Crystal  Symmetry  System  experiment  Functional  Remark  Result
Li2VNbO6  R-3  -  -  SevenNet-0 (machine-learned potential)  without LO-TO splitting  top zone-centre optical mode 814 cm^-1
As3Ga2In4Sb3  Cm  -  -  DFT (PBE)  -  formation energy per atom -0.2 eV atom⁻¹
FePSe3  R-3  -3.6% biaxial strain in the (0001) plane  unstrained FePSe3 (rhombohedral, R-3): optical gap 1.3 eV  r2SCAN+rVV10  doubtful  computed band gap 0.5 eV
CuMg  P4mm  -  -  DFT (PBEsol)  -  lattice parameter a 3.084 angstrom; c-axis lattice parameter 9.748 angstrom; mass per unit volume 4.719 g cm⁻³; average nearest-neighbor distance ⟨dNN⟩ 2.617 angstrom
LaBrCl2  Pm  -  -  DFT (PBEsol)  -  volume per atom 27 Å3/atom
BaMgS2  R-3m  -  -  DFT (PBEsol)  -  Debye temperature (elastic) 300.1 K
Ba2O6TiZr  Amm2  -1% biaxial strain in the (100) plane  -  DFT (PBE)  -  longest Ba bond length in the first coordination shell 3.079 angstrom; out-of-plane strain ε⊥ for the (100) orientation 0.648 %
Cd4MgSe2Te3  I-4m2  -1.5% uniaxial strain along [110]  -  DFT (PBEsol)  -  mean lateral strain ε_lat 0.637 %
YNi4Al  P-6m2  -  -  DFT (PBE)  -  formation energy per atom -0.5 eV atom⁻¹
CuPt-type As2GaIn  -  +0.8% biaxial strain in the (0001) plane  -  DFT (PBEsol)  -  volume per atom 26 Å3/atom
alpha-lithium metaborate  -  -0.5% biaxial strain in the (001) plane  unstrained LiBO2 (P21/c): volume 9.26 Å³/atom (diffraction)  DFT (PBEsol)  -  volume per atom 9 Å3/atom
Al2As3GaInN  Amm2  -  -  PW91  doubtful: it includes the strain energy of another functional's geometry  formation energy per atom -0.2 eV atom⁻¹
matlockite-type BaBrF  P4/nmm  -  volume 25.20 Å³/atom (diffraction)  DFT (PBEsol)  -  volume per atom 24 Å3/atom
Ti7Nb2  P-6m2  +1.6% uniaxial strain along [0001]  -  PET-OMat-S (machine-learned potential)  -  total energy per atom referenced to zero strain 3.142 meV/atom; uniaxial stress (+ tensile, − compressive) 3.615 GPa
AgCuNiSn  R3m  -  -  r2SCAN meta-GGA  -  lattice parameter a 4.361 angstrom; c-axis lattice parameter 22.11 angstrom; mass per unit volume 9.544 g cm⁻³; average nearest-neighbor distance ⟨dNN⟩ 2.576 angstrom; distance from tin to the closest atom in its first coordination shell 2.528 angstrom; longest Sn bond length in the first coordination shell 3.215 angstrom
C2SiTa  P3m1  -  -  PET-OMat-S (machine-learned potential)  -  C44 45.21 GPa
In2Ni5TmV4  P4/mbm  -  -  DFT (PBE)  -  volume per atom 15 Å3/atom
thortveitite-type indium pyrosilicate  -  at 6 GPa  In2Si2O7 (C2/m): a = 6.626, b = 8.604, c = 4.707 Å (single crystal, 300 K, single-crystal X-ray diffraction, on the paper's own axes); In2Si2O7 (C2/m) at ambient pressure: density 5112 kg/m³  DFT (PBEsol)  -  lattice parameter a 6.574 angstrom; lattice parameter b 8.512 angstrom; c-axis lattice parameter 4.678 angstrom; mass per unit volume 5.162 g cm⁻³; average nearest-neighbor distance ⟨dNN⟩ 1.711 angstrom; mean bond length between the Si site and its 4 nearest neighbours 1.626 angstrom
Ag4SrP2  R-3m  -  -  DFT (PBEsol)  -  mass per unit volume 7.238 g cm⁻³; average nearest-neighbor distance ⟨dNN⟩ 2.659 angstrom; lattice parameter a 4.417 angstrom; c-axis lattice parameter 23.67 angstrom; average distance from the Ag site to the atoms in its nearest-neighbour shell 2.782 angstrom
ScCo4Al8  I4/mmm  -  -  DFT-LDA  -  D(E) averaged from about 0.4 eV below to about 0.4 eV above EF 0.655 states/eV per atom
Pd2SeTe  -  nanosheet, on the lattice of Ni2SeTe  -  DFT (PBEsol)  doubtful  electron work function 5.1 eV
TaSi  Fm-3m  -  -  DFT (PBEsol)  without LO-TO splitting  top zone-centre optical mode 371 cm^-1
Bi2In5P3  I-4m2  -  -  r2SCAN meta-GGA  doubtful  D(E) averaged from about 0.2 eV below to about 0.2 eV above EF 0.019 states/eV per atom
HfS4Zr  -  nanosheet  -  r2SCAN+rVV10  -  computed min. direct gap 1.571 eV
Cl3ILiNa3  R3m  +2% biaxial strain in the (0001) plane  -  DFT-LDA  -  volume per atom 22 Å3/atom
Cs2PtC2  P-3m1  +1.5% uniaxial strain along [0001]  -  DFT (PBEsol)  -  CBM effective mass 0.35 m_e
GaInSSe  R3m  +0.8% biaxial strain in the (0001) plane  -  PBE+D3  -  computed band gap 0.5 eV
AlBIn2N6Sc2  Cm  -  -  DFT (PBE)  -  formation energy per atom -0.8 eV atom⁻¹
GeHfSi3Ti  Cm  -  -  PET-OMat-S (machine-learned potential)  without LO-TO splitting  top zone-centre optical mode 412 cm^-1
YBO3 (yttrium orthoborate)  R-3c  -  YBO3 (Cmcm): volume 10.89 Å³/atom (diffraction)  DFT (PBE)  -  volume per atom 8 Å3/atom
CN2NbZr2  I4mm  on the lattice of HfZr2CN2  -  DFT (PBE)  -  ρλ along the c-axis 25.42 10⁻¹⁶ Ω m²
Ga3In2N5  R3m  -  -  DFT (PBEsol)  -  shear modulus (VRH average) 73.73 GPa; Young's modulus E in the Hill approximation 191.7 GPa; C11 274.3 GPa; C12 102.4 GPa; C13 88.10 GPa